DFT results

Q: What does LDA give for ScB6N7 (space group Fmm2)?
A: The calculated band-gap energy is 1.54 eV.

Q: What does bond-order (force field) give for zinc-blende GaAs (space group F-43m) (+1.5% biaxial strain in the (110) plane, other dimensions held)?
A: The frequency of the lowest Γ-point optical mode (negative values denote imaginary frequencies) is 294.2 cm^-1.

Q: What does PBE give for an atomically thin sheet of ordered W0.5Mo0.5S2 (in-plane ε_xx = ε_yy = -1%)?
A: The mean nearest-neighbour (NN) spacing is 2.408 Å, the thickness between the outermost atoms is 3.157 Å, the shortest bond length from Mo to its first coordination sphere is 2.408 Å and the longest center-to-vertex distance in the Mo coordination polyhedron is 2.414 Å.

Task: estimate the PW91 result for In2SnS2Te2 (space group I-4m2).
Answer: calculated band-gap energy 0.00 eV

Task: estimate the PBE result for L10 ZnPt (6 GPa) (remark: without LO-TO splitting).
Answer: top zone-centre optical mode 207 cm^-1

Q: What does PBE+U give for Li2Mn5Si4O14 (space group P1)?
A: The magnetic moment is 0.20 μB per atom.

In the lab, unstrained SrC2 (C2/c) shows a volume of 19.25 Å³/atom (diffraction).
Task: estimate the MACE-MPA-0+D3(BJ) (machine-learned potential) result for strontium acetylide-II (ε_[001] = -1%, uniaxial).
Answer: mean atomic volume 18.8 Å3/atom

Task: estimate the r2SCAN result for ordered Ga0.4Al0.6P0.4As0.6 (space group R3m).
Answer: calculated band-gap energy 1.43 eV